DFT results

compound & space group & case & theory & remark & average volume per atom [A^3/atom] & lab value \\
\hline
orthorhombic manganese rhodium boride (Mn$_{2}$RhB$_{2}$) & Cmmm, no. 65 & - & SevenNet-0 (machine-learned potential) & doubtful: it relaxed to a cell whose proportions differ from the given one's by over 8% & 10 & - \\
rhombohedral AsGa$_{3}$InP$_{3}$ & R3m, no. 160 & - & PET-OMAD-S (machine-learned potential) & - & 22 & - \\
orthorhombic intermetallic Ti$_{2}$LiSn & Cmmm, no. 65 & - & DFT-PBEsol & - & 17 & - \\
tetragonal intermetallic CrAu$_{2}$Pd & P4/mmm, no. 123 & - & DFT (LDA) & - & 15 & - \\
Ti3Ru & Immm & - & optB86b-vdW & - & 15 & - \\
tetragonal yttrium lutetium nickel antimonide (YLuNi$_{2}$Sb$_{2}$) & P$\bar{4}$m2, no. 115 & (1+1) SL & DFT-r2SCAN & - & 21 & - \\
cubic HNTi & F$\bar{4}$3m, no. 216 & - & rSCAN & - & 8 & - \\
hexagonal scandium sulfide (ScS) & P6$_{3}$/mmc, no. 194 & - & DFT (LDA) & - & 17 & ScS (Fm-3m): volume = 17.23 Å³/atom (diffraction) \\
trigonal gallium aluminum phosphide (Ga$_{5}$AlP$_{6}$) & P3m1, no. 156 & - & DFT-PBEsol & - & 20 & - \\
orthorhombic magnesium cadmium telluride (MgCd$_{2}$Te$_{3}$) & Cmc2$_{1}$, no. 36 & - & DFT-PBEsol & - & 34 & - \\
trigonal tantalum niobium vanadium carbide (Ta$_{4}$NbVC$_{3}$) & P3m1, no. 156 & - & DFT-PBEsol & - & 13 & - \\
LaAs2P & Pm & - & DFT-r2SCAN & - & 24 & - \\
Hg2Pb5S4Se3 & R3m & - & PET-OMat-S (machine-learned potential) & - & 27 & - \\
rhombohedral Ga$_{4}$HgP$_{4}$Te & R3m, no. 160 & biaxially strained by -3.6% in the (0001) plane & DFT-r2SCAN & - & 21 & - \\
cuprite (Cu$_{2}$O) & - & +1.5% strain applied along the [110] axis & DFT-r2SCAN & - & 13 & unstrained Cu2O (Pn-3m): volume = 12.96 Å³/atom (diffraction) \\
Au5Sn & R32 & at 5 GPa & rev-vdW-DF2 & - & 18 & Au5Sn (R32) at ambient pressure: volume = 17.88 Å³/atom (diffraction) \\